First-principles data

rhombohedral tetraboron carbide, substitutional Si on the B site (next to 5 B and 1 C), 2.08% Si doping by GGA-PBEsol => unit-cell edge length a 5.650 Å, unit-cell parameter c 12.14 Å, mean dopant-site bond length (CN = 6) 1.952 Å, per-atom volume change ΔV/V0 1.872 %
AgAl3 (C2/m), (001) surface, 5.0 Å film by vdW-DF-cx (remark: doubtful) => electronic DOS in a window of about ±0.2 eV centered on the Fermi energy 0.364 states/eV per atom
CdHgS2 (#160), (11-20) facet, thickness t = 4.2 Å by PET-OMat-S (machine-learned potential) => γ_surf 0.20 J m-2
Ca2P (#166), (11-20) facet, thickness t = 18.7 Å by GGA-PBEsol => electronic DOS in a window of about ±0.2 eV centered on the Fermi energy 0.546 states/eV per atom
full-Heusler FeCo2Si, (110) facet, thickness t = 3.9 Å by GGA-PBE => work function Φ 4.75 eV
Hf2CN (#164), neutral C on the N site, calculated in a cell of 36 atoms by GGA-PBE => electronic DOS in a window of about ±0.4 eV centered on the Fermi energy 0.299 states/eV per atom
AgI (Fm-3m), (110) surface, 10.6 Å film by GGA-PBEsol => ionisation energy 5.08 eV
body-centered cubic vanadium metal, (110) facet, thickness t = 8.4 Å by GGA-PBEsol => γ_surf 2.67 J m-2; vs experiment: V (bcc, Im-3m): mean surface energy 2.5 J/m²
niobium(III) nitride (NbN), (10-10) film, slab thickness of about 8 Å by DFT-LDA => work function Φ 3.84 eV
CuPt-ordered GaAlAs2, (11-20) facet, thickness t = 12.2 Å by r²SCAN => theoretical smallest direct gap 1.659 eV
ScInN2, (110) film, ~9 Å slab cut parallel to the {100} planes of the cubic parent structure by vdW-DF2 => electron affinity 3.96 eV
wurtzite gallium mononitride, (10-10) facet, thickness t = 11.2 Å by GGA-PBE => electron affinity 4.19 eV; vs experiment: electron affinity 4.06 eV ((10-10) face, scanning tunnelling spectroscopy in vacuum)
TaSiAs (#129), neutral vacant Si site, calculated in a cell of 24 atoms by GGA-PBE => mean outward relaxation of the nearest neighbours around the defect -0.024 Å, largest displacement magnitude among host-lattice atoms 0.087 Å
Ga3Al2InN6 (#157) by r²SCAN => low-frequency dielectric constant 9.8
TaNbC2 (#123) by RPBE => electronic DOS in a window of about ±0.4 eV centered on the Fermi energy 0.338 states/eV per atom
tin(II) oxide (SnO) (#31), sheet, 2 layers thick by DFT-LDA => theoretical bandgap 1.98 eV; vs experiment: SnO (P4/nmm): optical gap 4.2 eV (nanostructure, 1 layer, electron energy-loss onset)
paraelectric SbSI (Pnma), Sn substituting for Sb, 1 in 8 by SevenNet-l3i5+D3(BJ) (machine-learned potential) => substitution energy -0.17 eV
gallium monoselenide (GaSe), sheet by PBEsol+D3 => ionisation energy 5.62 eV
calcite-type aluminium orthoborate, substitutional Zn on the B site, site fraction 1/8 by GGA-PBE => unit-cell edge length a 4.573 Å, unit-cell parameter c 13.91 Å, mean dopant-site bond length (CN = 3) 1.798 Å, per-atom volume change ΔV/V0 3.047 %
SnZn3O4 (#156) by GGA-PBEsol => cell volume per atom 13.2 Å3/atom
GeSi3 (#156) by GGA-PBEsol => unit-cell edge length a 3.862 Å, unit-cell parameter c 6.381 Å, calculated density 3.160 g cm⁻³, mean nearest-neighbour distance 2.366 Å, average distance between Ge and its 4 nearest neighbours 2.388 Å
KFe2As2 (#139) by PET-OMat-S (machine-learned potential) => cell volume per atom 20.0 Å3/atom
MgCd2ZnS4 (#156), (11-20) facet, thickness t = 10.0 Å by GGA-PBEsol => γ_surf 0.42 J m-2
MgCdZnS3 (#20) by GGA-PBEsol => low-frequency dielectric constant 8.4